DFT results

SevenNet-0 (machine-learned potential) gives cubic FeLaO3 in Pm-3m a volume of 12 Å³/atom. Experimentally, FeLaO3 (Pnma) has a volume of 12.11 Å³/atom (diffraction).
CHGNet 0.3.0 (machine-learned potential) gives NbHf3S8 in Pm-3m (at 4.5 GPa) a volume of 19 Å³/atom.
MACE-MPA-0 (machine-learned potential) gives NbAgS3 in R3c a volume of 21 Å³/atom.
revPBE predicts that TiLa2MgO6 in R-3 has a volume of 13 Å³/atom. When TiLa2MgO6 (P21/c) is measured, the volume is 12.10 Å³/atom (diffraction).
PET-OMat-S (machine-learned potential) gives Ti2V2GeSi in P4mm a volume of 15 Å³/atom.
PBEsol gives SnZrPb2O6 in Pmm2 a volume of 14 Å³/atom.
LDA predicts that rock salt CrN (remark: not the ground state) has a volume of 8 Å³/atom. Experiment gives it a volume of 8.92 Å³/atom (diffraction).
PBE+D3(BJ) gives WReSe4 in P-6m2 (at 2 GPa) a volume of 19 Å³/atom.
PET-OMat-S (machine-learned potential) predicts that AgBiSe2 in R-3m has a volume of 34 Å³/atom. Measurements on AgBiSe2 (P-3m1) find a volume of 24.80 Å³/atom (diffraction).
PBE predicts that Ti2NbZrO8 in C222 (+2.4% biaxial strain in the (010) plane) has a volume of 13 Å³/atom.
rev-vdW-DF2 gives Sn2VS6 in P-3m1 a volume of 21 Å³/atom.
PBE gives InGa6YN8 in C2/m (at 12 GPa) a volume of 10 Å³/atom.
SevenNet-l3i5 (machine-learned potential) predicts that Sn4HgS5 in I4/mmm has a volume of 25 Å³/atom.
MACE-MPA-0 (machine-learned potential) gives Nb2RuVO8 in Immm (-1% biaxial strain in the (001) plane) a volume of 11 Å³/atom.
PBEsol predicts that stannite ZnCu2GeSe4 (+3% biaxial strain in the (001) plane) has a volume of 22 Å³/atom. Experimentally, unstrained ZnCu2GeSe4 (I-42m) has a volume of 21.73 Å³/atom (diffraction).
MACE-MPA-0 (machine-learned potential) predicts that Ru4CoNiAl6 in Cmmm (+2% biaxial strain in the (001) plane) has a volume of 13 Å³/atom.
PET-OMAD-S (machine-learned potential) predicts that TiO2 in Fd-3m has a volume of 24 Å³/atom. Measurements on TiO2 (P42/mnm) find a volume of 10.40 Å³/atom (diffraction).
PBEsol predicts that Sn2Ag3Ni3 in Pm (+1% biaxial strain in the (001) plane) has a volume of 15 Å³/atom.
CHGNet 0.3.0 (machine-learned potential) predicts that MnTe in P6_3/mmc (-0.5% biaxial strain in the (0001) plane) has a volume of 23 Å³/atom. Experimentally, unstrained MnTe (Fm-3m) has a volume of 26.73 Å³/atom (diffraction).
PBE+D3(BJ) gives SnOS in P4/nmm a volume of 16 Å³/atom.
SevenNet-0 (machine-learned potential) gives AlGaIn2Se6 in Cm a volume of 25 Å³/atom.
PBE predicts that Ni2CoSi6 in P-3m1 has a volume of 13 Å³/atom.
PBE predicts that MoZrSiGe in Pmmm has a volume of 17 Å³/atom.
rigid-ion Morse (force field) gives ZnCoO2 in P3m1 (remark: not the ground state) a volume of 12 Å³/atom.
PBEsol predicts that Sn3WO8 in Pmmm (-0.5% biaxial strain in the (100) plane) has a volume of 12 Å³/atom.
PBE predicts that Sn2CuAu5 in Pmm2 (remark: doubtful: it relaxed to a cell whose proportions differ from the given one's by over 8%) has a volume of 19 Å³/atom.
SCAN predicts that NbTiGe4 in F222 has a volume of 16 Å³/atom.
PBE gives TaLaPb2O6 in C2/m a volume of 16 Å³/atom.
PBE gives ZnMg2As2 in I4/mmm a volume of 24 Å³/atom.
PBEsol gives NiLiO2 in P4/mmm (+0.75% biaxial strain in the (110) plane) a volume of 8 Å³/atom.
PBE+D3(BJ) predicts that Sn3Zr2Se10 in C2/m has a volume of 25 Å³/atom.
PBE predicts that TiCu2Pt in F-43m has a volume of 14 Å³/atom.